Calculated properties

* Cs2Te3 [Cmc21, No. 36], (110) surface, 6.9 Å thick: DFT-r2SCAN ⟨dNN⟩ 3.179 Å, film thickness (nucleus to nucleus) 5.814 Å, smallest interatomic separation 2.777 Å
* CdO [I4/mcm, No. 140], (100) surface, 7.6 Å thick: DFT-HSE06 theoretical E_gap 1.36 eV [experiment: bulk CdO (Fm-3m): band gap 0.8 eV]
* hcp Al [P63/mmc, No. 194], substitutional Pt impurity (PtAl), sublattice concentration 1/36: optB88-vdW (remark: doubtful: it includes the strain energy of another functional's geometry) substitution energy -1.74 eV
* orthorhombic perovskite ScNdO3: SCAN+rVV10 largest single-site spin moment (m_max) 2.602 Bohr magnetons [experiment: ordered moment 2.07 μB (for Nd, 0.5 K, powder neutron diffraction)]